At the PBE level, ordered In0.5Ga0.5ScO3 (space group Cm) (remark: doubtful) shows a direction-averaged hole mass mh (harmonic mean) of 2.173 m0.
At the SCAN level, Ti3Ta2NbC6 (titanium tantalum niobium carbide) (space group P2/m) shows a D(E) averaged from about 0.4 eV below to about 0.4 eV above EF of 0.275 states/eV per atom.
At the HSE06+D3(BJ) level, In9AlGa2As12 (indium aluminum gallium arsenide) (space group Cm) shows a computed band gap of 0.31 eV.
According to PBEsol, ordered Si0.5Ge0.5 (space group Pmma) (remark: doubtful: it includes the strain energy of another functional's geometry) has a heat of formation of 0.02 eV per atom.
According to LAK, Mo1 Nb1 O10 V1 W1 (space group Pmm2) has a cell volume per atom of 14.1 Å^3/atom.
At the MACE-MPA-0 (machine-learned potential) level, the (110) facet of Co-Cu-Ti compound CoCu2Ti (space group P4mm) (4.3 Å film) shows a surface energy γ of 1.52 J/m^2.
According to PBE, a two-dimensional crystal of ordered GeTe0.5S0.5Se has a D(E) averaged from about 0.4 eV below to about 0.4 eV above EF of 0.365 states/eV per atom.
At the PBE+D3(BJ) level, a two-dimensional crystal of Ta2Mo2O11 (tantalum molybdenum oxide) (space group R-3m) (2 layers) shows a cleavage energy of 0.48 J/m^2.
According to PBE, neutral Ge on the Ti site (GeTi) (site 2 of 2) in ordered TiSi0.75Ge0.25 (space group Fmmm) (32-atom cell) has a D(E) averaged from about 0.4 eV below to about 0.4 eV above EF of 0.634 states/eV per atom.
According to PBEsol, a two-dimensional crystal of Sb2Se3 (antimony selenide) has a VBM depth below vacuum of 5.16 eV.
According to PBE, the (010) facet of Ru-Pt-Ni compound Ru2PtNi (space group Cm) (6.6 Å film) has an electron work function of 4.45 eV.
At the PBE level, TiMoAlC (titanium molybdenum aluminum carbide) (space group P-6m2) shows a D(E) averaged from about 0.4 eV below to about 0.4 eV above EF of 0.478 states/eV per atom.
According to MACE-MPA-0 (machine-learned potential), rock-salt TiN (space group Fm-3m) has a cell volume per atom of 9.5 Å^3/atom. In the lab, it shows a volume of 9.51 Å³/atom (diffraction).
At the r2SCAN level, the (110) facet of ordered Hf0.5Ti0.5N (space group P4/mmm) (6.5 Å film) (remark: doubtful: it includes the strain energy of another functional's geometry) shows a surface energy γ of 1.51 J/m^2.
According to PET-OMAD-S (machine-learned potential), Sn substituting for Zr in HfZrCN (space group R3m) (1 in 7) has a substitution energy E_sub of 5.82 eV.
According to MACE-MPA-0 (machine-learned potential), Ge14 In1 Si3 (space group P31m) (close pair) has a binding energy Eb of the defect pair (negative for attraction) of -0.070 eV.
At the PBE level, the (001) facet of Ir-Pt compound IrPt2 (space group Immm) (12.5 Å film) shows an electron work function of 5.39 eV.
According to MACE-MPA-0 (machine-learned potential), Zn substituting for Pt (ZnPt) in B19 TiPt (space group Pmma) (1 in 16) has a substitution energy E_sub of 1.44 eV.
At the r2SCAN level, Mg substituting for Ga (MgGa) in As1 Ga1 In2 Sb2 (space group Cm) (1 in 6) shows a computed energy gap between occupied and unoccupied states of 0.000 eV.
According to SevenNet-l3i5 (machine-learned potential), CoAl6 (space group I4/mmm) has a stiffness matrix element C44 of 15.88 GPa, a Voigt-Reuss-Hill Poisson ratio ν_VRH of 0.380, a polycrystalline P-wave velocity of 6.427 km s⁻¹, a polycrystalline shear wave velocity of 2.830 km s⁻¹ and a Debye temperature derived from elastic moduli of 383.9 K.
According to PBE, a two-dimensional crystal of I1 P1 Ti1 (space group P3m1) (1 layer) (remark: doubtful) has a VBM depth below vacuum of 4.69 eV.
According to LAK, the (11-20) surface of LiInTe2 (space group P3m1) (9.0 Å film) (remark: doubtful: it includes the strain energy of another functional's geometry) has a surface energy γ of 0.29 J/m^2.
According to r2SCAN, a neutral vacant Hf site (VHf) (next to 6 N) in C1 Hf3 N2 (space group P-3m1) (24-atom cell) has a D(E) averaged from about 0.4 eV below to about 0.4 eV above EF of 0.159 states/eV per atom.
At the r2SCAN level, a neutral vacant Si site (VSi) (site 11 of 11) in Ge1 Si11 (space group Cm) (36-atom cell) (remark: doubtful) shows a net μ_spin per cell of 0.499 Bohr magnetons and a largest atomic spin magnetic moment of 0.144 Bohr magnetons.